orthorhombic GdMnO<sub>3</sub>
functional: a Pourbaix diagram (r2SCAN+U, with tabulated energies of ions and oxides)
maximum fraction of atoms other than O and H dissolved or released as gas at pH 0 between 1.23 and 1.8 V: 100 %
volume ratio of oxygen-containing solid products to the parent phase at its least stable potential between 1.23 and 1.8 V at pH 0: 0.0
maximum aqueous decomposition free energy ΔG<sub>pbx</sub> between 1.23 and 1.8 V at pH 0: 0.61 eV/atom

monoclinic Mn1 Nb2 O7 in No. 15
functional: a Pourbaix diagram (r2SCAN+U, with tabulated energies of ions and oxides)
maximum fraction of atoms other than O and H dissolved or released as gas at pH 0 between 1.23 and 1.8 V: 33 %
volume ratio of oxygen-containing solid products to the parent phase at its least stable potential between 1.23 and 1.8 V at pH 0: 0.8
maximum aqueous decomposition free energy ΔG<sub>pbx</sub> between 1.23 and 1.8 V at pH 0: 0.11 eV/atom